Ca$_3$GeO$_5$ (P4/ncc, No. 130)
functional: HSE
calculated minimum direct band gap: 4.91 eV

SrGa2Te4 (Cccm)
functional: HSE
calculated minimum direct band gap: 1.24 eV
experiment: SrGa2Te4 (I4/mcm): band gap 0.93 eV (powder, 295 K, diffuse reflectance)

Mo$_8$PbBa$_{23}$O$_{48}$ (P$\bar{1}$, No. 2)
functional: r²SCANh
calculated fundamental gap including spin–orbit effects: 2.60 eV
mass density: 6.10 g cm⁻³
decomposition energy ΔE$_d$ (compound minus competing phases): 37 meV per atom

Sc$_9$Ca$_3$O$_{16}$ (Pm, No. 6)
functional: r²SCAN
magnetic moment: 0.00 μB/atom

Pb$_4$O$_7$ (R$\bar{3}$, No. 148)
functional: HSE
magnetic moment: 0.00 μB/atom

La$_3$Ba$_2$As$_2$S$_3$ (I4/mmm, No. 139)
functional: r²SCAN
average volume per atom: 30.1 Å³/atom

BeRb$_2$SiO$_4$ (F$\bar{4}$3m, No. 216)
functional: r²SCAN
mass density: 4.20 g cm⁻³
decomposition energy ΔE$_d$ (compound minus competing phases): -11 meV per atom
cohesive energy: 5.29 eV per atom

IrRuTi$_2$ (P4/mmm, No. 123)
functional: r²SCAN
bulk modulus K: 237 GPa

Be$_{24}$C$_9$N$_4$ (I4/mmm, No. 139)
functional: HSE
calculated energy band gap: 2.41 eV

Pt$_4$Fe$_2$Cr (P4/mmm, No. 123)
functional: r²SCAN
G: 96 GPa
Young's modulus: 252 GPa

Bi2MgO4 (P42/mbc)
functional: a calculation of effective masses (r²SCAN on HSE06's structure, without spin-orbit coupling)
vertical energy spacing from the valence band edge to the next band below: 0.00 eV

MgFeIr2 (Fm-3m), (311) surface
functional: r²SCAN
γ$_{surf}$: 2.45 J/m^2